Computed values

ZrCuGa2 [P4/mmm]
functional: r2SCAN
average volume per atom: 16.0 Å3/atom

TcP2 [Pnnm]
functional: r2SCAN+rVV10
average volume per atom: 15.0 Å3/atom

PbI (lead monoiodide) [P-3m1]
functional: rev-vdW-DF2
average volume per atom: 38.1 Å3/atom

SbBr3 (antimony tribromide) [P6_3/mmc]
functional: HSE06+D3
average volume per atom: 35.9 Å3/atom
observed: SbBr3 (P212121): volume = 34.39 Å³/atom (diffraction)

Tb3Fe2N5 [Immm]
functional: r2SCAN
average volume per atom: 12.4 Å3/atom

Hf5N4Se4 [P2/m]
functional: r2SCAN+rVV10
average volume per atom: 17.1 Å3/atom

Cu2HfBr6 [R-3]
functional: r2SCAN+rVV10
average volume per atom: 26.5 Å3/atom

BiO2 (bismuth dioxide) [P4_2/mnm]
functional: r2SCAN
average volume per atom: 15.3 Å3/atom
observed: BiO2 (P21/m): volume = 23.80 Å³/atom (298 K, diffraction)

IrAlSi [F-43m]
functional: r2SCAN
average volume per atom: 15.8 Å3/atom

NaPbBi [P-6m2]
functional: LDA
average volume per atom: 29.0 Å3/atom

LiSrSb [P63/mmc]
functional: r2SCAN+rVV10
average volume per atom: 27.8 Å3/atom
observed: LiSrSb (Pnma): volume = 27.29 Å³/atom (diffraction)

Sr2IrH6 [Fm-3m]
functional: r2SCAN
average volume per atom: 12.3 Å3/atom